[r2SCAN+rVV10] monoclinic Cd4Sb3As [No. 4], temperature: 300: lattice thermal conductivity along c at 300 K by the Boltzmann equation in r2SCAN = 0.84 W/(m K)
[r2SCAN+rVV10] monoclinic Tl2Pt3Sb2O12 [No. 12], temperature: 300: lattice thermal conductivity along c at 300 K by the Boltzmann equation in r2SCAN = 1.65 W/(m K)
[r2SCAN] cubic Y2Ni2O7 [No. 227], temperature: 300, grain: 50: lattice thermal conductivity along c at 300 K by the Boltzmann equation in r2SCAN = 9.97 W/(m K), share of the lattice thermal conductivity in r2SCAN at 300 K that is left in grains of 50 nm = 48 %
[r2SCAN] trigonal LiGaAs [No. 164], temperature: 300: lattice thermal conductivity along c at 300 K by the Boltzmann equation in r2SCAN = 8.70 W/(m K)
[r2SCAN] hexagonal BeTe [No. 186], temperature: 300: lattice thermal conductivity along c at 300 K by the Boltzmann equation in r2SCAN = 44.94 W/(m K)
[r2SCAN] antifluorite Na2O, temperature: 300: lattice thermal conductivity along c at 300 K by the Boltzmann equation in r2SCAN = 9.94 W/(m K)
[r2SCAN+D4] molybdenite (MoS2) [No. 194], temperature: 300: lattice thermal conductivity along c at 300 K by the Boltzmann equation in r2SCAN = 3.77 W/(m K), rise in the lattice thermal conductivity in r2SCAN with dispersion forces at 300 K with one isotope of each element = 19.4 %; vs observed: thermal conductivity 4.75 W/(m K) (along c, 295 K, time-domain thermoreflectance)
[r2SCAN] rhombohedral Cs4ZnP2 [No. 166], temperature: 300: lattice thermal conductivity along c at 300 K by the Boltzmann equation in r2SCAN = 0.53 W/(m K)
[r2SCAN] monoclinic ZnGaGeN3 [No. 4], temperature: 300, grain: 1000: lattice thermal conductivity along c at 300 K by the Boltzmann equation in r2SCAN = 74.90 W/(m K)
[r2SCAN+rVV10] Te8S [C2], temperature: 300: lattice thermal conductivity along c at 300 K by the Boltzmann equation in r2SCAN = 1.47 W/(m K)
[r2SCAN] rhombohedral Na3AlNb2O6 [No. 166], temperature: 300: lattice thermal conductivity along c at 300 K by the Boltzmann equation in r2SCAN = 4.44 W/(m K)
[r2SCAN] monoclinic Na2GaAlSn4 [No. 4], temperature: 300: lattice thermal conductivity along c at 300 K by the Boltzmann equation in r2SCAN = 1.16 W/(m K)
[r2SCAN] rhombohedral CsTa3O8 [No. 167], temperature: 300: lattice thermal conductivity along c at 300 K by the Boltzmann equation in r2SCAN = 3.46 W/(m K)
[r2SCAN] tetragonal CuGaSnTe4 [No. 82], temperature: 300: lattice thermal conductivity along c at 300 K by the Boltzmann equation in r2SCAN = 4.35 W/(m K)
[r2SCAN] monoclinic Cs2HgZn2GeTe6 [No. 15], temperature: 300: lattice thermal conductivity along c at 300 K by the Boltzmann equation in r2SCAN = 0.20 W/(m K)
[r2SCAN] cubic perovskite KTaO3, temperature: 300, grain: 20: lattice thermal conductivity along c at 300 K by the Boltzmann equation in r2SCAN = 9.92 W/(m K); vs observed: thermal conductivity 13.1 W/(m K) (300 K)
[r2SCAN] LuWB4 [Pbam], temperature: 300: lattice thermal conductivity along c at 300 K by the Boltzmann equation in r2SCAN = 40.51 W/(m K)
[r2SCAN] trigonal YAlTeO6 [No. 149], temperature: 300: lattice thermal conductivity along c at 300 K by the Boltzmann equation in r2SCAN = 10.82 W/(m K)
[r2SCAN] calcite-type AlBO3, temperature: 300: lattice thermal conductivity along c at 300 K by the Boltzmann equation in r2SCAN = 43.07 W/(m K)
[r2SCAN+rVV10] trigonal Pb4SbP3 [No. 147], temperature: 300: lattice thermal conductivity along c at 300 K by the Boltzmann equation in r2SCAN = 0.48 W/(m K)
[r2SCAN] trigonal CaCdZnSb2 [No. 156], temperature: 300: lattice thermal conductivity along c at 300 K by the Boltzmann equation in r2SCAN = 0.61 W/(m K)
[r2SCAN] tetragonal B2PN [No. 122], temperature: 300, grain: 20: lattice thermal conductivity along c at 300 K by the Boltzmann equation in r2SCAN = 165.48 W/(m K)
[r2SCAN] HfOS [P213], temperature: 300: lattice thermal conductivity along c at 300 K by the Boltzmann equation in r2SCAN = 9.11 W/(m K)
[r2SCAN+rVV10] monoclinic KCdInSe3 [No. 9], temperature: 300: lattice thermal conductivity along c at 300 K by the Boltzmann equation in r2SCAN = 0.28 W/(m K)